Computed values

When Ba3Hf2O7 [I4/mmm] (-0.75% biaxial strain in the (100) plane) is calculated with optB86b-vdW, the calculated smallest direct gap is 3.728 eV.
We ran DFT-LDA on monoclinic La₂Zr₂O₇ [C2/m] (remark: doubtful: it includes the strain energy of another functional's geometry) and found that its formation energy is -3.68 eV/atom. In the lab, La2Zr2O7 (Fd-3m) shows a formation enthalpy of -4102 kJ/mol, or -3.865 eV/atom (powder, 298 K, high-temperature oxide melt drop solution calorimetry).
When trigonal CaYNi₂As₂ [P3̄m1] is calculated with GGA-PBEsol (remark: without LO-TO splitting), the highest zone-center phonon frequency is 282 cm-1.
We ran DFT-LDA on trigonal KNaZn₂P₂ [P3̄m1] and found that its volume is 20.6 Å³/atom.
When orthorhombic MnCo₂Sn₃ [Cmmm] (+1% equibiaxial strain in (100)) is calculated with PBEsol+DMFT, the calculated band gap is 0.00 eV.
When tetragonal MgCd₄Se₅ [I4̄] is calculated with GGA-PBEsol, the elastic constant C33 is 62.46 GPa, the elastic constant C44 is 22.19 GPa, the highest zone-centre vibration of the computed cell is 272.4 cm⁻¹, the Poisson's ratio (Hill average) is 0.364, the longitudinal speed of sound in a polycrystal is 3.698 km/s and the transverse speed of sound in a polycrystal is 1.711 km/s.
We ran DFT-LDA on trigonal HfTi₂SiC₄ [P3m1] and found that its elastic constant C13 is 143.4 GPa, its elastic constant C33 is 212.8 GPa, its elastic constant C44 is 52.01 GPa, its Poisson's ratio (Hill average) is 0.356, its longitudinal speed of sound in a polycrystal is 6.658 km/s and its transverse speed of sound in a polycrystal is 3.149 km/s.
When orthorhombic InGaSe₂ [Pmn2₁] is calculated with GGA-PBEsol (remark: without LO-TO splitting), the highest zone-center phonon frequency is 259 cm-1.